Relaxed structures from a DFT study of Ce on Zn's site in ZnInGaO4 (R3m); ordered model

They can include metastable forms, forms that only their symmetry keeps from distorting, and reference structures, such as a clean host or a free molecule. Many lattices were held, and may come from another functional.

A supercell with the defect (1 Ce, 9 Ga, 9 In, 36 O and 8 Zn atoms, charge +2), relaxed in r2SCAN:
63
Lattice="-4.9757 -8.6182 0 -9.9514 0 0 3.3171 -3.8303 -8.603" pbc="T T T"
Zn -1.644 -6.694 -8.596
O -8.306 -10.541 -8.07
O -4.96 -10.539 -8.056
O -6.632 -7.644 -8.057
O -1.659 -10.408 -8.04
O -3.308 -7.656 -8.041
O -0.006 -7.66 -8.037
O -4.865 -4.852 -8.04
O 1.536 -4.859 -8.037
O -1.66 -4.794 -8.038
O -6.644 -3.838 -6.226
Ga -8.303 -10.541 -6.093
Ga -4.976 -10.545 -6.092
O -9.95 -9.574 -6.108
O -6.642 -9.582 -6.102
O -3.31 -9.581 -6.067
Ga -9.953 -7.66 -6.055
Ga -6.643 -7.658 -6.092
Ga -3.301 -7.653 -6.086
O -8.3 -6.701 -6.094
O -4.975 -6.697 -6.068
O -1.649 -6.699 -6.102
Ga -1.657 -4.792 -6.055
O -3.312 -3.833 -6.108
O 0 -3.84 -6.093
Ga -11.596 -10.49 -6.015
Ga -8.34 -4.817 -5.98
Ga -4.93 -4.8 -6.015
O -6.652 -7.65 -4.152
O 0.001 -1.938 -4.152
O -9.949 -7.671 -4.107
O -3.296 -7.65 -4.148
O -8.261 -4.771 -4.083
O -1.665 -4.783 -4.107
O -5.004 -4.725 -4.121
O -6.593 -1.973 -4.121
O -3.359 -1.941 -4.145
In -13.229 -9.598 -3.197
In -6.676 -9.601 -3.209
In -4.974 -6.659 -3.198
In -9.942 -9.576 -3.025
In -11.603 -6.7 -3.044
In -8.293 -6.709 -3.034
In -9.956 -3.829 -3.034
In -6.631 -3.829 -2.955
In -3.311 -3.823 -3.025
O -4.974 -8.618 -2.165
O -11.643 -8.633 -2.005
O -8.245 -8.629 -1.994
O -6.601 -5.784 -1.986
O -3.346 -5.768 -2.006
O -9.942 -5.741 -1.976
O -4.962 -2.866 -1.959
O -8.309 -2.826 -1.986
O -1.644 -2.826 -1.994
Ce -4.994 -8.63 -0.066
Zn -11.52 -8.604 -0.048
Zn -8.384 -8.606 -0.039
Zn -9.952 -5.746 -0.011
Zn -6.689 -5.68 -0.035
Zn -3.26 -5.675 -0.049
Zn -8.263 -2.953 -0.035
Zn -1.695 -2.958 -0.04

A supercell with the defect (1 Ce, 25 Ga, 25 In, 100 O and 24 Zn atoms, charge +2), relaxed in r2SCAN:
175
Lattice="-8.2929 -4.7879 8.603 0 9.5758 8.603 -8.2929 4.7879 -8.603" pbc="T T T"
O -8.293 4.788 -6.209
Ga -10.003 3.801 -5.983
Ga -6.584 3.801 -5.983
Ga -8.293 6.762 -5.983
O -9.925 3.845 -4.088
O -6.662 3.845 -4.088
O -8.293 6.672 -4.088
In -13.265 1.917 -3.047
In -9.951 1.907 -3.019
In -6.636 1.907 -3.019
In -3.322 1.917 -3.047
In -11.617 4.792 -3.019
In -4.97 4.792 -3.019
In -9.96 7.663 -3.019
In -6.627 7.663 -3.019
In -8.294 10.529 -3.047
In -8.293 4.788 -2.942
O -11.615 2.87 -1.975
O -8.293 2.858 -1.958
O -4.972 2.87 -1.975
O -9.964 5.752 -1.958
O -6.623 5.752 -1.958
O -8.294 8.623 -1.975
Zn -11.606 2.875 0.003
Zn -8.293 2.868 0.019
Zn -4.981 2.875 0.003
Zn -9.956 5.747 0.019
Zn -6.631 5.747 0.019
Zn -8.293 8.612 0.003
O -13.297 1.899 0.549
O -3.29 1.899 0.549
O -8.293 10.565 0.549
O -9.959 1.91 0.555
O -6.628 1.909 0.555
O -11.618 4.784 0.555
O -8.293 4.787 0.553
O -4.968 4.784 0.555
O -9.953 7.669 0.555
O -6.634 7.669 0.555
Ga -11.597 -0.963 2.536
Ga -4.99 -0.963 2.536
Ga -8.293 -0.946 2.501
O -13.265 -0.005 2.513
O -9.953 0.001 2.504
O -6.633 0 2.504
O -3.322 -0.005 2.512
Ga -13.271 1.914 2.543
Ga -9.955 1.915 2.527
Ga -6.632 1.915 2.527
Ga -3.315 1.914 2.543
O -14.93 2.878 2.513
O -11.623 2.865 2.496
O -8.293 2.869 2.501
O -4.964 2.865 2.496
O -1.657 2.878 2.513
Ga -14.925 4.802 2.536
Ga -11.612 4.785 2.527
Ga -8.293 4.787 2.524
Ga -4.975 4.785 2.527
Ga -1.662 4.802 2.536
O -13.269 5.743 2.504
O -9.955 5.747 2.501
O -6.632 5.747 2.501
O -3.318 5.743 2.504
Ga -13.259 7.654 2.501
Ga -9.951 7.663 2.527
Ga -6.636 7.663 2.527
Ga -3.328 7.654 2.501
O -11.609 8.619 2.504
O -8.293 8.632 2.496
O -4.978 8.619 2.504
Ga -11.622 10.524 2.536
Ga -8.293 10.536 2.543
Ga -4.965 10.524 2.536
O -9.958 11.49 2.512
O -6.629 11.49 2.512
O -11.613 -0.957 4.489
O -4.973 -0.957 4.489
O -8.293 -0.903 4.456
O -13.279 1.909 4.49
O -9.958 1.918 4.475
O -6.629 1.918 4.475
O -3.308 1.909 4.49
O -14.928 4.785 4.489
O -11.611 4.781 4.475
O -8.294 4.787 4.469
O -4.976 4.781 4.475
O -1.659 4.785 4.489
O -13.221 7.633 4.456
O -3.365 7.633 4.456
O -9.946 7.664 4.475
O -6.641 7.664 4.475
O -11.608 10.535 4.489
O -8.293 10.545 4.49
O -4.979 10.535 4.489
In -8.293 -2.82 5.387
In -14.882 8.591 5.388
In -1.705 8.591 5.388
In -8.294 2.875 5.539
In -9.95 5.744 5.539
In -6.637 5.744 5.539
In -9.955 0.013 5.554
In -6.632 0.013 5.554
In -11.608 2.874 5.551
In -4.979 2.874 5.551
In -13.259 5.736 5.554
In -3.328 5.736 5.555
In -11.598 8.613 5.554
In -8.294 8.615 5.551
In -4.989 8.613 5.554
O -9.921 -1.942 6.6
O -6.666 -1.942 6.6
O -11.604 0.959 6.623
O -8.294 0.959 6.614
O -4.983 0.959 6.623
O -13.264 3.835 6.623
O -9.95 3.831 6.603
O -6.638 3.831 6.603
O -3.323 3.834 6.623
O -14.935 6.743 6.6
O -11.609 6.702 6.614
O -8.294 6.7 6.603
O -4.978 6.702 6.614
O -1.652 6.743 6.6
O -13.307 9.562 6.6
O -9.953 9.569 6.623
O -6.634 9.568 6.623
O -3.28 9.562 6.6
Zn -10.02 -1.817 8.558
Zn -6.566 -1.817 8.558
Zn -11.623 0.973 8.592
Zn -8.293 0.976 8.581
Zn -4.964 0.973 8.592
Zn -13.262 3.812 8.592
Zn -9.948 3.832 8.562
Zn -6.638 3.832 8.562
Zn -3.325 3.812 8.592
Zn -14.877 6.595 8.558
Zn -1.71 6.595 8.559
Zn -11.594 6.693 8.581
Zn -8.293 6.699 8.562
Zn -4.992 6.694 8.582
Zn -13.15 9.586 8.558
Zn -9.933 9.578 8.592
Zn -6.654 9.578 8.592
Zn -3.437 9.586 8.558
O -8.293 8.602 9.15
O -8.293 -2.738 9.169
O -9.955 0.031 9.161
O -6.632 0.031 9.16
O -11.597 2.88 9.15
O -8.293 2.888 9.152
O -4.99 2.88 9.15
O -13.243 5.727 9.16
O -9.939 5.738 9.152
O -6.648 5.738 9.152
O -3.344 5.727 9.16
O -14.81 8.551 9.169
O -11.582 8.604 9.16
O -5.005 8.605 9.16
O -1.776 8.551 9.169
O -8.293 0.954 11.105
Ga -8.293 2.869 11.098
Ga -9.955 5.747 11.098
Ga -6.631 5.747 11.098
O -11.613 6.704 11.105
O -4.973 6.704 11.105
O -9.958 3.826 11.151
O -6.628 3.826 11.151
O -8.293 6.71 11.151
O -8.294 2.848 13.054
O -9.973 5.757 13.054
O -6.614 5.757 13.053
O -8.293 4.788 15.047
Ce -8.293 4.788 17.149

A supercell with the defect (1 Ce, 9 Ga, 9 In, 36 O and 8 Zn atoms, charge +2), relaxed in HSE06:
63
Lattice="-4.9688 -8.6062 0 -9.9376 0 0 3.3125 -3.825 -8.6122" pbc="T T T"
O -8.296 -10.526 -8.073
O -4.956 -10.526 -8.06
O -1.657 -10.414 -8.057
O -6.626 -7.634 -8.06
O -4.878 -4.833 -8.058
O 1.55 -4.842 -8.055
O -3.304 -7.645 -8.044
O -0.009 -7.649 -8.041
O -1.66 -4.788 -8.042
O -6.637 -3.833 -6.233
Ga -8.294 -10.527 -6.1
Ga -4.971 -10.53 -6.096
O -9.943 -9.562 -6.113
O -6.635 -9.569 -6.103
O -3.305 -9.569 -6.081
Ga -9.943 -7.649 -6.063
Ga -6.636 -7.647 -6.096
Ga -3.3 -7.644 -6.09
O -8.29 -6.687 -6.098
O -4.97 -6.684 -6.081
O -1.651 -6.691 -6.098
Ga -1.657 -4.787 -6.062
O -3.314 -3.831 -6.112
O 0.002 -3.837 -6.097
Ga -11.584 -10.476 -6.017
Ga -8.33 -4.81 -5.976
Ga -4.926 -4.795 -6.017
O -6.639 -7.641 -4.154
O -3.303 -7.645 -4.15
O -3.353 -1.936 -4.152
O 0.001 -1.93 -4.154
O -9.935 -7.66 -4.115
O -8.253 -4.766 -4.086
O -1.664 -4.775 -4.115
O -5 -4.727 -4.126
O -6.593 -1.967 -4.126
In -13.215 -9.584 -3.193
In -6.667 -9.587 -3.213
In -4.97 -6.652 -3.193
In -11.589 -6.691 -3.062
In -9.93 -9.563 -3.041
In -8.284 -6.702 -3.044
In -9.945 -3.824 -3.044
In -6.623 -3.824 -2.97
In -3.309 -3.819 -3.042
O -4.971 -8.607 -2.145
O -11.624 -8.619 -2.024
O -8.24 -8.618 -2.012
O -6.598 -5.772 -2.001
O -3.338 -5.757 -2.024
O -9.932 -5.735 -1.994
O -4.958 -2.862 -1.981
O -8.298 -2.828 -2.001
O -1.646 -2.827 -2.012
Zn -11.505 -8.591 -0.059
Ce -4.99 -8.618 -0.059
Zn -3.256 -5.666 -0.059
Zn -1.695 -2.955 -0.05
Zn -8.376 -8.595 -0.05
Zn -9.941 -5.738 -0.02
Zn -6.683 -5.672 -0.042
Zn -8.254 -2.951 -0.042
Zn -4.958 -2.861 -0.006

A supercell with the defect (1 Ce, 9 Ga, 9 In, 36 O and 8 Zn atoms, charge +2), relaxed in PBEsol:
63
Lattice="-4.9748 -8.6167 0 -9.9497 0 0 3.3166 -3.8296 -8.5971" pbc="T T T"
Zn -1.646 -6.693 -8.595
O -8.305 -10.538 -8.069
O -4.964 -10.537 -8.055
O -6.633 -7.645 -8.055
O -1.661 -10.406 -8.044
O -3.31 -7.655 -8.042
O -0.009 -7.658 -8.038
O -4.867 -4.851 -8.044
O 1.533 -4.859 -8.039
O -1.662 -4.792 -8.039
O -6.646 -3.838 -6.229
Ga -8.303 -10.539 -6.092
Ga -4.978 -10.543 -6.089
O -9.951 -9.573 -6.111
O -6.643 -9.581 -6.098
O -3.311 -9.58 -6.069
Ga -9.954 -7.659 -6.055
Ga -6.644 -7.657 -6.089
Ga -3.304 -7.652 -6.085
O -8.301 -6.699 -6.095
O -4.977 -6.696 -6.069
O -1.651 -6.699 -6.103
Ga -1.659 -4.792 -6.054
O -3.315 -3.833 -6.11
O -0.001 -3.841 -6.095
Ga -11.597 -10.488 -6.016
Ga -8.342 -4.817 -5.975
Ga -4.931 -4.8 -6.015
O -9.949 -7.67 -4.106
O -6.652 -7.649 -4.149
O -3.299 -7.649 -4.146
O -8.263 -4.771 -4.08
O -1.667 -4.782 -4.106
O -5.006 -4.725 -4.12
O -6.595 -1.974 -4.12
O -3.362 -1.941 -4.143
O -0.001 -1.938 -4.148
In -13.229 -9.596 -3.194
In -6.676 -9.599 -3.205
In -4.976 -6.659 -3.193
In -9.943 -9.574 -3.025
In -11.603 -6.699 -3.045
In -8.295 -6.709 -3.033
In -9.957 -3.829 -3.032
In -6.633 -3.829 -2.954
In -3.313 -3.824 -3.025
O -4.975 -8.617 -2.159
O -11.642 -8.631 -2.008
O -8.247 -8.629 -1.995
O -6.603 -5.783 -1.988
O -3.346 -5.767 -2.007
O -9.944 -5.741 -1.978
O -4.964 -2.866 -1.962
O -8.31 -2.827 -1.988
O -1.646 -2.828 -1.996
Zn -11.522 -8.601 -0.052
Ce -4.996 -8.629 -0.063
Zn -3.261 -5.676 -0.052
Zn -8.382 -8.604 -0.042
Zn -9.953 -5.745 -0.016
Zn -6.69 -5.682 -0.038
Zn -8.267 -2.952 -0.038
Zn -1.695 -2.956 -0.042
